First-principles data

Compound	Space group	System	Method	Result	measured
YSc2In2N5	Imm2, #44	(001) plane strained biaxially by -1%	DFT (r2SCAN)	total energy per atom referenced to zero strain 3.252 meV atom⁻¹; average in-plane stress (σxx + σyy)/2 (tensile > 0) -4.199 GPa	-
Hf3Si3N8	R-3m, #166	-	PET-OMat-S+D3(BJ) (machine-learned potential)	arithmetic mean of the Voigt and Reuss shear moduli 79.45 GPa; VRH Young's modulus 213.9 GPa; C11 342.7 GPa; C12 175.2 GPa; C13 151.2 GPa; C33 457.3 GPa	-
Pb2TiSnO6	I4mm, #107	+1.6% (001) biaxial strain, out-of-plane dimension fixed	DFT (PBEsol)	direction-averaged hole mass mh (harmonic mean) 0.682 m0; total energy per atom referenced to zero strain 6.453 meV atom⁻¹; average in-plane stress (σxx + σyy)/2 (tensile > 0) 5.200 GPa	-
HgZnS2	P4/mmm	-	DFT (PBEsol)	density of electronic states g(E) within roughly 0.2 eV on either side of the Fermi level 0.271 states/eV per atom; mean Fermi speed 6.714 10⁵ m/s	-
Ca2BiNbO6	I4/m, #87	-	DFT (PBE)	E_f -2.40 eV per atom	-
AlPO4	I-4	-	MACE-MPA-0 (machine-learned potential)	atomic volume 16.4 Å³/atom	AlPO4 (P3121): volume = 12.86 Å³/atom (diffraction)
InAlSb2	I-42d	+1% biaxial strain in the (001) plane	DFT (PBEsol)	lattice parameter a 6.403 Å; unit cell dimension c 12.53 Å; volumetric mass density 4.985 g/cm³; average nearest-neighbour interatomic distance 2.718 Å; shortest Al nearest-neighbour distance 2.681 Å; maximum distance from Al to its first-shell neighbors 2.681 Å	-
Cd3SeTe2	P6_3mc, #186	-	GLLB-SC	computed minimum direct energy gap 0.828 eV	-